Computed values

CaMnTeO6 (P-31c) was studied in HSE06 hybrid DFT, where its calculated band gap equals 4.32 eV.

Within r2SCAN+U, V5O10B2 (P21212, #18) is found to have a calculated band gap of 0.59 eV.

Cs2CoMnS4 (Fddd) was studied in HSE06 hybrid DFT, where its calculated band gap equals 0.88 eV.

In the lab, PtCoO2 (R-3m) shows a band gap of 0 eV (delafossite 3R, metallic, no gap). delafossite PtCoO2 was studied in HSE06 hybrid DFT, where its calculated band gap equals 0.00 eV.

Within HSE06 hybrid DFT, PbTlBr2Cl (Cmcm, #63) is found to have a calculated band gap of 3.41 eV.

Within HSE06 hybrid DFT, La5CoRe3O16 (P-1) is found to have a calculated band gap of 1.44 eV.

Within HSE06 hybrid DFT, Rb3CaCe2S6 (C2/m) is found to have a calculated band gap of 0.32 eV.

Within r2SCAN meta-GGA, Ag2Mg3Ca2 (C2/m, #12) is found to have a calculated band gap of 0.00 eV.

Mg3NiO4 (Pm-3m) was studied in GW (G₀W₀@r2SCAN), where its calculated band gap equals 4.51 eV.

Ni2LaSi2N (I4/mmm, #139) was studied in HSE06 hybrid DFT, where its calculated band gap equals 0.00 eV.

Within r2SCAN+U+rVV10, Co2Fr3Cl8 (R-3m, #166) is found to have a calculated band gap of 0.00 eV.

Within r2SCAN meta-GGA, Cu2NiMn (I4/mmm, #139) is found to have a calculated band gap of 0.00 eV.